Calculated properties

Calculations on Cr2TaMoC4 (space group P2/m) with r2SCAN yield a ρ_calc of 8.962 g/cm³, an avg. NN distance rNN of 2.132 Å, a length of lattice vector a of 5.157 Å, a unit-cell parameter b of 3.077 Å, a unit-cell edge length c of 5.338 Å and an interaxial angle β in the conventional cell of 110.2 degrees.
Calculations on C6H12Se2 (space group P-1) with HSE06+D3 yield a computed electronic band gap of 2.77 eV.
With vdW-DF-C09, we obtain for CdZn2HgSe3Te (space group Cc) (remark: doubtful: the gap is so narrow that the bands may be inverted) an electron effective mass of 0.03 m_0.
Calculations on MgNi8 (space group I4/mmm) (no spin) with N12 (remark: doubtful: it includes the strain energy of another functional's geometry) yield a ΔE relative to the ferromagnetic (FM) start of 15.84 meV per Ni atom.
Calculations on C4Cl3CoO4Pb (space group R3) with PET-OMAD-S+D3(BJ) (machine-learned potential) yield an elastic constant C44 of 2.44 GPa and a Poisson's ratio (Hill) of 0.306.
With MACE-MPA-0 (machine-learned potential), we obtain for Co4AgNiAl2 (space group Cmmm) a compression modulus of 151 GPa.
With HISS, we obtain for MnAu3Mg (space group P21/m) (lattice parameters set to MnAu3Al values) a total magnetic moment per atom of 0.90 μ_B/atom.
Calculations on Rb3AgH4 (space group Imm2) with HSE06 (remark: doubtful) yield a harmonic average of the effective mass of holes over crystal directions of 1.316 m_0.
With r2SCAN, we obtain for K3OsS4 (space group I4/mmm) a ρ_calc of 3.391 g/cm³, an avg. NN distance rNN of 2.631 Å, a length of lattice vector a of 7.676 Å, a unit-cell edge length c of 7.244 Å and a K-site bond distance averaged over the first neighbor shell of 3.351 Å.
With PBEsol, we obtain for CsPo (space group Pbam) (under biaxial strain of +1% in the (001) plane) an electron effective mass of 0.59 m_0.
With BEEF-vdW, we obtain for NbW4S9Te (space group R3m) (remark: doubtful: it includes the strain energy of another functional's geometry) a heat of formation of -0.76 eV per atom.
Calculations on Cd5Hg2STe6 (space group Cm) with Stillinger-Weber (force field) yield a lowest zone-centre optic mode frequency (negative when imaginary) of 37.75 1/cm.
Calculations on TaRe3S5Te3 (space group Pm) with MS-B86bl (remark: doubtful: it includes the strain energy of another functional's geometry) yield a heat of formation of -0.30 eV per atom.
With r2SCAN, we obtain for In3BP4 (space group Amm2) an electron effective mass of 0.11 m_0.
Calculations on aluminum (space group P6/mmm) with PBEsol yield a mean atomic volume of 18.4 Å^3/atom. In the lab, Al (Fm-3m) shows a volume of 16.41 Å³/atom (diffraction).
With SevenNet-l3i5 (machine-learned potential), we obtain for Mg2Y3Ga (space group P-3m1) a lowest zone-centre optic mode frequency (negative when imaginary) of 66.77 1/cm.
With PBEsol, we obtain for LaCoPb (space group P4/nmm) a compression modulus of 63 GPa.
Calculations on MoRhCoCu (space group F-43m) with PBEsol+DMFT (remark: not the ground state) yield a maximum PM-phase persistent d-shell moment of 0.705 Bohr magnetons, a max. instantaneous d moment of 1.785 Bohr magnetons and a m*/m_band of 1.749.
With PET-MAD-S 1.6+D3(BJ) (machine-learned potential), we obtain for SnGeSi4N8 (space group Pm) a mean atomic volume of 11.5 Å^3/atom.
With HSE06, we obtain for Y2SnTe4 (space group P-1) (C2/m order) a mean atomic volume of 35.7 Å^3/atom.
Calculations on CdPb4S3Se2 (space group I4/mmm) with PET-OMAD-S (machine-learned potential) yield an elastic constant C44 of 3.36 GPa, a Poisson's ratio (Hill) of 0.342, a longitudinal sound velocity vl (polycrystalline) of 3.001 km/s, a transverse elastic wave velocity in the polycrystal of 1.472 km/s and a Debye temperature from elastic constants of 166.4 K.
Calculations on Nb3Cr5 (space group Cmmm) with r2SCAN yield an average DOS within approximately ±0.2 eV of the Fermi level of 0.619 states/eV per atom.
With LDA, we obtain for ZrPt2Se6 (space group P-31m) (remark: doubtful: it includes the strain energy of another functional's geometry) a heat of formation of -0.60 eV per atom.
Calculations on Ge2H6Zn (space group P21/c) with rVV10 yield a computed electronic band gap of 2.35 eV.